Calculated properties

According to LDA, In3AlN3P [P3m1] has a lowest ω_opt(Γ) (< 0 if imaginary) of 37.50 1/cm.
According to r2SCAN+D3(BJ), WTa2S5Te [Cm] has an average DOS within approximately ±0.2 eV of the Fermi level of 0.293 states/eV per atom.
At the HSE06+D3(BJ) level, HfSn2SSe5 [P3m1] shows an electron band mass of 0.39 m₀.
According to HSE06, SrCa5Ge2O2 [I4/mmm] has a volume per atom of 22 Å³ per atom.
At the PBEsol level, HfPd2Al [P63/mmc] shows an elastic modulus C33 of 279.6 GPa, an elastic modulus C44 of 49.46 GPa, a VRH Poisson's ratio of 0.341, a polycrystalline P-wave velocity of 4.870 km s⁻¹, a S-wave velocity of the polycrystalline material of 2.393 km s⁻¹ and a θ_D from elastic constants of 313.9 K. As measured, HfPd2Al (Fm-3m) has a Debye temperature of 182 K (polycrystal, calorimetric, T³ term of the low-temperature heat capacity).
According to LC-ωPBE, CaMnSi2O6 [R-3] (-3% uniaxial strain along [11-20]) has a maximum atom-resolved spin moment of 4.453 μB, a strain energy of 4.143 meV per atom and a uniaxial stress (+ tensile, − compressive) of -3.418 GPa.
At the GW (G0W0 from r2SCAN) level, Ba2GaSbO6 [Fm-3m] shows a theoretical electronic band gap of 2.2 eV.
According to PBEsol, PdPt [C2/m] (remark: without LO-TO splitting) has a highest-frequency Γ mode without LO–TO splitting of 223 1/cm.
At the PBEsol level, rhombohedral potassium metaniobate [R3m] shows a theoretical electronic band gap of 2.1 eV.
At the PBEsol level, TaRu [Cmmm] shows an average DOS within approximately ±0.4 eV of the Fermi level of 0.828 states/eV per atom.
At the HSEsol level, CaSrGe [F-43m] shows a theoretical electronic band gap of 0.9 eV.
According to r2SCANh, Mg2HgCd3S3Te3 [P31m] has an enthalpy of mixing ΔH_mix from the P3m1 end members MgCdSTe and HgCdSTe of -0.196 meV per atom.
At the HSE06 level, CaAg2Au3 [R3m] shows a theoretical electronic band gap of 0.0 eV.
According to AM05, CaAl2O4 [P21/m] has a volume per atom of 10 Å³ per atom. Experimentally, CaAl2O4 (P21/c) has a volume of 12.76 Å³/atom (diffraction).
According to LDA, Ag2IrCuAl2 [F222] (remark: doubtful: it includes the strain energy of another functional's geometry) has an E_form of -0.1 eV per atom.
According to SCC-DFTB (tight binding), cubic diamond (carbon) (ε_biax = -1.2% in the (110) plane) has a strain energy of 7.549 meV per atom and an average in-plane stress (tensile positive) of -18.41 GPa.
According to rVV10, ZnN2F2 [C2/m] (at 0.5 GPa) has a volume per atom of 14 Å³ per atom.
According to SCAN+rVV10, A15 niobium-three-tin has a theoretical electronic band gap of 0.0 eV. Measurements on Nb3Sn (Pm-3n) find a band gap of 0 eV (A15, a metal, no gap).
At the r2SCAN level, Mo3Ni [Pm-3n] shows an average DOS within approximately ±0.2 eV of the Fermi level of 1.042 states/eV per atom.
According to HSE06, MgCuP [P63mc] has a theoretical direct band gap of 1.250 eV.
At the evGW0@r2SCAN level, ilmenite cadmium metastannate (ε_[11-20] = -0.75%, uniaxial) shows a theoretical direct band gap of 2.795 eV. In the lab, unstrained CdSnO3 (ilmenite, R-3) shows a band gap of 3.07 eV.
At the HSE06 level, cubic cesium metatantalate shows a cell parameter a of 4.099 Å, a crystal density of 8.726 g cm⁻³, a ⟨d_NN⟩ of 2.219 Å and an average nearest-neighbor distance around Cs (CN = 12) of 2.898 Å.
According to evGW@r2SCAN, AlInPSb [Cm] has a theoretical electronic band gap of 1.5 eV.
According to PBEsol, NaRbTa2S4 [P-3m1] has a harmonic mean of the directional hole effective masses of 0.464 m₀, a shear modulus (VRH average) of 53.38 GPa, an E_Hill of 131.9 GPa, an elastic modulus C11 of 166.6 GPa and an elastic modulus C12 of 51.13 GPa.
According to HSE06, BaCaBeSb2 [Cmc21] (at 2 GPa) has a theoretical electronic band gap of 0.5 eV.
According to PBEsol, Sr3Ca3As4P2 [P-62m] has a shear modulus (VRH average) of 28.00 GPa, an E_Hill of 70.50 GPa, an elastic modulus C11 of 84.38 GPa, an elastic modulus C12 of 33.82 GPa, an elastic modulus C13 of 28.99 GPa and an elastic modulus C33 of 86.01 GPa.
According to HSE06+D3(BJ), 2H-gallium monosulfide has a lowest ω_opt(Γ) (< 0 if imaginary) of 26.58 1/cm.
According to PET-OMat-S (machine-learned potential), MgCd4Te5 [I-4m2] (-3% biaxial strain in the (001) plane) has a volume per atom of 35 Å³ per atom.
According to r2SCAN+D3(BJ)-ATM, CsZnI3 [Cmc21] (remark: doubtful) has a harmonic mean of the directional hole effective masses of 0.983 m₀.
At the MACE-MPA-0 (machine-learned potential) level, Ti4Cu [I4/m] (remark: doubtful: the cell is unstable against strain in DFT) shows an elastic modulus C11 of 135.1 GPa, an elastic modulus C12 of 91.72 GPa, an elastic modulus C13 of 86.84 GPa, an elastic modulus C33 of 159.0 GPa and an elastic modulus C44 of 54.12 GPa.
At the revTPSS level, TiRuFeGe [F-43m] (ε_[001] = -1.5%, uniaxial) shows a strain energy of 4.585 meV per atom and a uniaxial stress (+ tensile, − compressive) of -5.323 GPa.
At the optB86b-vdW level, Al4Se3S3 [Cm] (+0.5% uniaxial strain along [001]) shows a theoretical electronic band gap of 1.5 eV.